DFT results

We ran PBEsol on a neutral aluminum-on-silver antisite (next to 4 Ag and 6 Al) in monoclinic YAg5Al7 (C2) (26-atom cell) and found that its density of states within about 0.4 eV of the Fermi energy is 0.272 states/eV per atom.

When the (11-20) surface of CoNiCu2 (R3m) (7.4 Å film) is calculated with SOGGA (remark: doubtful: it includes the strain energy of another functional's geometry), the surface energy is 2.48 J m⁻².

We ran PBEsol on a (001)-oriented slab of Sr2NF (about 13 Å thick, with Br for the outermost F) and found that its avg. NN distance rNN is 2.570 angstrom, its thickness between the outermost atoms is 13.06 angstrom and its substituent–host NN distance in the slab is 3.067 angstrom.

We ran PBEsol on the (11-20) face of hexagonal BaCaS2 (P63/mmc) (8.3 Å film) and found that its surface energy is 0.70 J m⁻².

When tetragonal BaMgBiF (P4/nmm) is calculated with PET-MAD-S 1.6 (machine-learned potential) (remark: without LO-TO splitting), the highest Γ-point phonon frequency is 272 cm⁻¹.

We ran HSE06+D3(BJ) on lead substituting for bismuth in rhombohedral ScBiSb2Te6 (R3m) (1 in 4) and found that its calculated widest band gap in the vicinity of the Fermi level is 0.351 eV and its calculated HOMO-LUMO energy gap ΔEHL is 0.000 eV.

Experiment gives undoped Cu2ZnSnSe4 (I-4) a band gap of 1.0 eV. We ran HSE06 on zirconium substituting for tin in stannite Cu2ZnSnSe4 (1 in 5) and found that its calculated widest band gap in the vicinity of the Fermi level is 1.005 eV and its calculated HOMO-LUMO energy gap ΔEHL is 1.005 eV.

We ran LDA on a sheet of GaAl3N3Sb (P3m1) (1 layer) (remark: doubtful) and found that its density of states within about 0.2 eV of the Fermi energy is 0.221 states/eV per atom.